First-principles data

According to AM05, monoclinic titanium ruthenium molybdenum carbide (Ti2RuMoC4) (No. 10) (remark: doubtful: it includes the strain energy of another functional's geometry) has a formation enthalpy of -0.26 eV/atom. At the HSE level, trigonal strontium silver magnesium phosphide (Sr3Ag2Mg2P4) (No. 164) shows a calculated electronic band gap of 0.86 eV. At the HSE level, tetragonal ordered Sc0.8In0.2N (No. 87) shows a cell parameter a of 7.151 Å, a cell length c of 4.515 Å, a calculated density of 5.246 g/cm3 and an average nearest-neighbor distance of 2.204 Å. According to LDA, SrAuCuGe2 (I-4m2) (+2.25% biaxial strain in the (001) plane, other dimensions held) has a mean density of states in a window of roughly ±0.2 eV centred on EF of 0.316 states/eV per atom, a strain energy of 9.956 meV per atom and a mean in-plane normal stress in the tension-positive convention of 3.898 GPa. At the r²SCAN level, trigonal scandium indium nitride (Sc2InN3) (No. 164) (P = 4 GPa) shows an atomic volume of 11.7 Å3/atom. At the r²SCAN level, orthorhombic intermetallic SrMgSn (No. 62) (remark: without LO-TO splitting) shows a maximum zone-center phonon frequency (no LO-TO splitting) of 231 cm⁻¹. According to WC, cubic intermetallic Y2AuPd (No. 225) has a mean density of states in a window of roughly ±0.2 eV centred on EF of 0.712 states/eV per atom and an avg. Fermi velocity vF of 5.396 10⁵ m/s. According to r²SCAN, VAsP (C2/m) has an atomic volume of 15.0 Å3/atom. According to PET-MAD-S 1.6 (machine-learned potential), triclinic Ag2InScSe3S (No. 1) has an atomic volume of 26.9 Å3/atom. At the r²SCAN+D3(BJ)+SOC level, tetragonal ordered Hg0.75Zn0.25Te (No. 121) shows an atomic volume of 32.7 Å3/atom. At the GGA-PBEsol level, Ga2AlNAs2 (I-4m2) shows a bulk modulus B0 of 91 GPa. At the r²SCAN level, tetragonal zirconium nickel silicide (ZrNi2Si2) (No. 139) ((001) in-plane biaxial strain of +2.4%, no out-of-plane cell relaxation) shows a lowest optical phonon frequency at Γ (imaginary shown as negative) of 147.0 cm⁻¹. At the MACE-MPA-0 (machine-learned potential) level, rhombohedral NaLi2Ac3Sb3H3 (No. 146) shows a formation enthalpy of -0.84 eV/atom. According to HSE, tetragonal cesium silver bromide (Cs2AgBr) (No. 123) has a calculated electronic band gap of 0.95 eV. At the r²SCAN level, FeCo4 (R-3m) shows a mean density of states in a window of roughly ±0.2 eV centred on EF of 0.643 states/eV per atom, a DOS spin polarization near EF of -60.07 % and a highest spin magnetic moment among all atomic sites of 2.840 μ_B. At the r²SCAN level, FeSi-type OsSi (P213) shows an atomic volume of 13.5 Å3/atom. Experiment gives it a volume of 13.22 Å³/atom (diffraction). At the LC-ωPBE level, tetragonal GaBP2 (No. 115) (P = 2 GPa) shows a calculated lowest direct bandgap of 5.975 eV. At the PET-MAD-S 1.6 (machine-learned potential) level, hexagonal intermetallic SrHgSn (No. 186) (+2% uniaxial strain parallel to [0001]) shows a lowest optical phonon frequency at Γ (imaginary shown as negative) of 47.62 cm⁻¹. At the rMS-RPBEl level, monoclinic rubidium sodium indium bromide (Rb2NaInBr4) (No. 10) (remark: doubtful) shows a hole conductivity effective mass (directional harmonic mean) of 1.902 m0. According to HSE, Nb3Fe2Pd (P4/mmm) has a calculated electronic band gap of 0.00 eV. At the GGA-PBEsol level, cubic platinum aluminum germanide (PtAlGe) (No. 216) shows an atomic volume of 17.3 Å3/atom. At the PET-OMat-S (machine-learned potential) level, TiO (P-62m) (+1.5% biaxial strain in the (0001) plane) (remark: without LO-TO splitting) shows a maximum zone-center phonon frequency (no LO-TO splitting) of 545 cm⁻¹. According to HSE, monoclinic intermetallic VAu5 (No. 10) ((001) in-plane biaxial strain of +1.5%, no out-of-plane cell relaxation) has a mean density of states in a window of roughly ±0.4 eV centred on EF of 0.279 states/eV per atom, a highest spin magnetic moment among all atomic sites of 2.699 μ_B, a strain energy of 6.751 meV per atom and a mean in-plane normal stress in the tension-positive convention of 3.934 GPa. According to HSE, tetragonal iron aluminum gallium germanide (Fe4Al3GaGe4) (No. 107) has a longitudinal wave velocity of the polycrystalline aggregate of 6.485 km/s, a polycrystalline transverse sound velocity of 3.800 km/s and an elastic Debye temperature θD of 520.7 K.